Calculated properties

Experimentally, TiFeO3 (R-3) has an ordered moment of 4 μB (for Fe, approximate, neutron diffraction). According to DFT (PBEsol), TiFeO3 [R3c] has a maximum site-projected spin moment of 3.619 μB.
According to DFT (PBE), La9Y2Fe4In9 [Cmmm] has a maximum site-projected spin moment of 1.900 μB.
According to DFT (PBE), La2NiAlO6 [C2/m] has a maximum site-projected spin moment of 0.783 μB.
According to DFT (r2SCAN), cobalt metastannate [R-3] has a maximum site-projected spin moment of 2.689 μB.
According to DFT (r2SCAN), Cs2OsBr6 [Fm-3m] has a maximum site-projected spin moment of 1.261 μB.
At the LDA+U level, Ca3MnO4 [C2/m] shows a maximum site-projected spin moment of 4.576 μB.
According to DFT (r2SCAN), KNa4MnO4 [Pmn21] has a maximum site-projected spin moment of 3.580 μB.
At the DFT (PBEsol) level, Sr2TiCoO6 [P4/mmm] (uniaxially strained by +4.5% along [001], zero transverse strain) (remark: doubtful: the k-mesh, or the interpolation on it, may be too coarse) shows a maximum site-projected spin moment of 1.306 μB.
Measurements on FeF2 (P42/mnm) find an ordered moment of 4.05 μB (for Fe, at a low temperature). According to DFT (PBE), rutile iron(II) fluoride (remark: doubtful: it relaxed to a cell whose proportions differ from the given one's by over 8%) has a maximum site-projected spin moment of 3.512 μB.
According to PBE+U, Ag5NiF8 [R-3m] has a maximum site-projected spin moment of 1.840 μB.
In the lab, FeCr2S4 (Fd-3m) at ambient pressure shows an ordered moment of 4.2 μB (powder, for Fe, neutron diffraction). At the DFT (PBE) level, spinel iron chromium sulfide (at p = 5 GPa) shows a maximum site-projected spin moment of 2.788 μB.
At the mBJ level, CuMn2SbSe4 [Cm] shows a maximum site-projected spin moment of 4.199 μB.
At the RPBE level, AuCrS2 [P-3m1] shows a maximum site-projected spin moment of 2.780 μB.
At the DFT (PBEsol) level, Ta3MoO8 [Immm] (at 20 GPa) (remark: doubtful) shows a maximum site-projected spin moment of 0.534 μB.
According to DFT (r2SCAN), Ca2LuNi3O7 [Pmmm] has a maximum site-projected spin moment of 1.380 μB.
According to PBE+U, CoNi2O4 spinel [Fd-3m] has a maximum site-projected spin moment of 3.080 μB.